compound  symmetry  case  theory  remark  result  experiment
NaAgBeSiS4  Pc  -  r2SCAN  -  rigidity modulus 22 GPa; modulus of elasticity in tension 58 GPa  -
KTlAl2As4S10  P1  Ge(As) center  r²SCAN, against HSE06's band edges  -  deepest defect level measured from the nearest band edge 1.18 eV; acceptor ionization energy 1.18 eV  -
Nb3Si2  P4/mbm  O(i) center  r2SCAN  -  binding energy of a single interstitial O atom 2.04 eV; change in cell volume induced by one extra oxygen atom 7.1 Å^3; total magnetic moment of the cell with one extra O atom relative to the pristine cell 0.00 μB  -
AgGe20O36  P-1  -  r2SCAN  -  calculated band-gap energy 0.00 eV  -
Ta2PdAl3  P63/mmc  -  r2SCAN  -  formation enthalpy -0.58 eV/atom  -
MnPd3Te8  C2/m  -  r²SCAN+rVV10  -  theoretical density 7.74 g/cc; decomposition energy ΔEd (compound minus competing phases) 18 meV per atom; cohesive energy 3.42 eV/atom; electronic density of states at the Fermi level N(EF) 0.48 per eV per atom  -
SrCu2Si  Cmcm  (061) surface  r2SCAN  -  work function 3.29 eV  -
K2S  Fm-3m  -  r²SCAN+rVV10  -  formation enthalpy -1.27 eV/atom  formation enthalpy = -376.56 kJ/mol (single crystal, 298 K)
Sm3Y2Pt2Pb  P-42m  -  r2SCAN  4f moments left out  largest site-resolved magnetic moment 0.06 μB; Js 0.02 T; magnitude of the spin polarization at the Fermi level 0.00 %; energy advantage of parallel spin alignment over the best alternative arrangement 8 meV per magnetic atom  -
InGaTe2  R3m  (11-20) surface  r²SCAN+rVV10  -  γ_surf 0.62 J m-2  -
Ca2SbN3  C2/m  -  DD-r²SCANH with spin-orbit coupling  -  DD-r2SCANH minimum direct gap minus fundamental gap 0.00 eV  -
LiCa2Mg12Ni4AlO20  P-1  -  r²SCAN+U+rVV10  -  smallest splitting between the lowest and next conduction bands near the conduction band minimum 0.01 eV; lightest principal electron mass 2.05 m_0; heaviest principal electron mass 25.2 m_0; energy separation between the CBM and the opposite-spin conduction band edge 0.00 eV; vertical energy gap from the conduction band edge to the next band up 0.04 eV; smallest energy separation to the next band among states near the valence band maximum 0.00 eV  -
Ca12Ga8Al3Si12AsN36  P1  (101) surface  r2SCAN  -  γ_surf 1.78 J m-2  -
Sb2O5  C2/c  -  r2SCAN  -  cell volume per atom 11.5 Å3/atom  volume = 11.37 Å³/atom (diffraction)
CsBe6Si9P15  Cmcm  -  r²SCAN+rVV10  -  calculated band-gap energy 1.17 eV  -
USc6C6  P1  He(i) center  r2SCAN  -  binding energy of a single interstitial He atom -0.70 eV; change in cell volume induced by one extra helium atom 3.6 Å^3; total magnetic moment of the cell with one extra He atom relative to the pristine cell 0.00 μB  -
LiSrAs  Pnma  -  r²SCANh  -  cell volume per atom 23.2 Å3/atom  volume = 23.13 Å³/atom (295 K, diffraction)
NaTl4In5Se10  I4/mcm  -  r²SCAN+rVV10  -  magnetic moment per atom 0.00 Bohr magnetons per atom  -
B1 ScAs  -  spin polarization neglected  r2SCAN  -  formation enthalpy -1.59 eV/atom  ScAs (NaCl structure, Fm-3m): formation enthalpy = -65.2 kcal/mol
TiTa2AsP6O24  R3  -  r²SCANh  -  calculated band-gap energy 2.70 eV  -
Ag2Cd2P3S9  R32  (0001) surface  r2SCAN  -  ionization potential 6.33 eV  -
BaS2  C2/c  -  r²SCAN+rVV10  -  theoretical density 3.82 g/cc; cohesive energy 4.48 eV/atom  density = 3.84 g/cm³ (YbS2 type, single crystal, X-ray density, X-ray diffraction)
Ag6CuMn5F36  P-1  -  r²SCAN+U  -  theoretical density 4.57 g/cc; decomposition energy ΔEd (compound minus competing phases) 8 meV per atom; electronic density of states at the Fermi level N(EF) 0.34 per eV per atom  -
Li12SiH16  I-43m  -  r2SCAN  -  cell volume per atom 9.0 Å3/atom  -